* GaAl$_4$CuO$_8$ (R3m, No. 160): HSE06 hybrid DFT lattice parameter along the a axis 5.683 Å, length of lattice vector c 14.15 Å, density 4.647 g/cm^3, average nearest-neighbor distance 1.863 Å
* bcc V: r2SCAN meta-GGA DOS within ~0.4 eV of E$_F$ 1.611 states/eV per atom, intraband plasma frequency ω$_p$ (isotropic average) 8.201 eV, ρ$_{0λ}$ averaged over transport directions 3.534 10⁻¹⁶ Ω m² [expt.: plasma energy = 4.9 eV (295 K, Drude fit)]
* Al$_2$Ir (Immm, No. 71): r2SCAN meta-GGA DOS within ~0.2 eV of E$_F$ 0.169 states/eV per atom, avg. Fermi velocity v$_F$ 8.336 10⁵ m/s, intraband plasma frequency ω$_p$ (isotropic average) 4.796 eV, ρ$_{0λ}$ averaged over transport directions 18.78 10⁻¹⁶ Ω m²
* Cs2RbNi3H9 (R-3m): MACE-MPA-0 (machine-learned potential) Hill-averaged shear modulus G$_H$ 18.16 GPa, Hill-averaged Young's modulus 45.71 GPa, stiffness matrix element C11 51.35 GPa, stiffness matrix element C12 23.46 GPa, stiffness matrix element C13 10.84 GPa, stiffness matrix element C33 95.36 GPa